{"compound": "trigonal titanium disulphide", "space_group": "P-3m1, No. 164", "method": "LDA", "avg. Fermi velocity v_F [10⁵ m/s]": 3.574}
{"compound": "rhombohedral bismuth(III) iodide", "experimental value": "volume 42.23 Å³/atom (diffraction)", "method": "PET-MAD-S 1.6+D3(BJ) (machine-learned potential)", "volume [Å³/atom]": 42.3}
{"compound": "eta-carbide-type OPd2Zr4", "system": "substitutional F on the O site, substitution level 1/4", "method": "SCAN", "DOS near E_F (about ±0.4 eV) [states/eV per atom]": 0.913}
{"compound": "rock-salt indium monophosphide", "space_group": "Fm-3m, No. 225", "system": "(110) facet, 7.7 Å thick layer", "experimental value": "InP (F-43m): surface energy 0.86 J/m² (single crystal, (110) face, indentation bend fracture)", "method": "rev-vdW-DF2", "remark": "doubtful: it includes the strain energy of another functional's geometry", "surface energy σ [J m-2]": 0.72}
{"compound": "marcasite FeTe2", "space_group": "Pnnm", "experimental value": "formation enthalpy -17.2 kcal/mol (298 K)", "method": "r2SCAN", "remark": "doubtful: it includes the strain energy of another functional's geometry", "formation energy per atom [eV atom⁻¹]": -0.07}
{"compound": "HfZr2Se6", "space_group": "R-3", "system": "sheet, 2 layers", "method": "PBE0@PBE", "CBM depth below vacuum [eV]": 4.47}
{"compound": "indium monoantimonide", "system": "neutral In-on-Sb antisite defect, Sb-rich limit, 32-atom supercell", "method": "PBE", "defect formation enthalpy ΔH_f [eV]": 1.69}
{"compound": "wurtzite aluminum monophosphide", "system": "(10-10) facet, 6.7 Å thick layer", "method": "PBEsol", "VBM depth below vacuum [eV]": 5.77}
{"compound": "LiCd5O3F5", "space_group": "R3m", "method": "PBEsol", "cell length a [angstrom]": 6.705, "unit-cell edge length c [angstrom]": 16.11}
{"compound": "Ta3WN4", "space_group": "Imm2", "system": "(100) surface, 5.8 Å film", "method": "MACE-MPA-0 (machine-learned potential)", "surface energy σ [J m-2]": 2.26}
{"compound": "monoclinic Ga3SSe2", "space_group": "Cm, No. 8", "system": "neutral vacancy on the S sublattice (site 1 of 2), 36 atoms/cell", "method": "PBE+D3(BJ)", "mean outward relaxation of the nearest neighbours around the defect [angstrom]": -0.238, "greatest distance moved by any host atom [angstrom]": 0.418}
{"compound": "SnSSe", "space_group": "P3m1", "method": "HSE06@PBE", "calculated minimum direct band gap [eV]": 1.560}
{"compound": "orthorhombic Pd3Pt2RuSi3", "space_group": "Amm2, No. 38", "method": "PBEsol", "density ρ [g cm⁻³]": 11.68, "⟨d_NN⟩ [angstrom]": 2.414, "cell length a [angstrom]": 3.650, "b [angstrom]": 11.12, "unit-cell edge length c [angstrom]": 6.269, "average distance from Ru to its 4 nearest neighbors [angstrom]": 2.371}
{"compound": "Cu2InAlO4", "space_group": "C2/m", "system": "neutral H interstitial, under -0.5% of biaxial strain in the (001) plane (on the ordered crystal's own axes), 32-atom cell", "method": "r2SCAN", "total magnetic moment per cell [μ_B]": 1, "maximum local spin moment [μ_B]": 0.218}
{"compound": "monoclinic Cu2N2Sr", "space_group": "P2/m, No. 10", "system": "(110) facet, 10.0 Å thick layer", "method": "PBE", "surface energy σ [J m-2]": 0.06}
{"compound": "Si2N2O", "space_group": "Cmc21", "system": "C substituting for N, 1 in 12", "method": "PBE", "remark": "doubtful", "ΔE_sub [eV]": 3.51}